GLLB-SC run on MgCd2ZnTe4 (space group Cm) finished: calculated Eg (direct) = 2.000 eV
GW (G0W0 from PBE) run on Al2PAs (space group R3m), -1.5% [1-100] uniaxial strain, lateral dimensions fixed finished: calculated Eg (direct) = 2.901 eV
HSE06@PBE run on Al6As5Sb (space group P3m1), +0.5% biaxial strain parallel to (0001) finished: calculated Eg (direct) = 1.312 eV
HSE06@PBE run on zinc blende AlP finished: calculated Eg (direct) = 4.146 eV; vs experiment: smallest direct gap 3.62 eV (zincblende, 298 K)
HSE06@PBE run on SiO2 (space group Ima2) finished: calculated Eg (direct) = 7.686 eV; vs experiment: SiO2 (P42/mnm): optical gap 8.75 eV (single crystal, 290 K, optical absorption threshold)
r²SCAN run on Al8P2As3Sb3 (space group P3m1) finished: calculated Eg (direct) = 0.510 eV
HSE06@PBE run on GeSi3O8 (space group C2/m), +1% biaxial strain parallel to (100), zero out-of-plane strain finished: calculated Eg (direct) = 5.227 eV
HSE06@PBE run on SnSiC2 (space group P3m1) finished: calculated Eg (direct) = 2.620 eV
PBE0 run on NaBiF2Br2 (space group P4mm) finished: calculated Eg (direct) = 3.179 eV
GGA-PBE run on SnSi2O6 (space group C2), uniaxial [100] strain of -0.5% finished: calculated Eg (direct) = 3.416 eV
PBE0@PBE run on Mg2ZnO3 (space group I4/mmm), uniaxial [100] strain of +0.8% finished: calculated Eg (direct) = 5.712 eV
AM05 run on alpha-Al2O3 (space group R-3c) finished: calculated Eg (direct) = 5.804 eV; vs experiment: band gap 8.8 eV
GGA-PBEsol run on wurtzite CdS (space group P63mc) finished: calculated Eg (direct) = 1.036 eV; vs experiment: band gap 2.42 eV (wurtzite, at Γ)
HSE run on HfGeO4 (space group P-4m2) finished: calculated Eg (direct) = 2.762 eV
PBE0 run on cubic SrTiO3 (space group Pm-3m), at 6 GPa finished: calculated Eg (direct) = 4.497 eV; vs experiment: SrTiO3 (cubic perovskite, Pm-3m) at ambient pressure: smallest direct gap 3.75 eV (Γ-Γ)
HSE06@PBE run on SnGeO4 (space group P321), in the SnSiO4 lattice finished: calculated Eg (direct) = 4.098 eV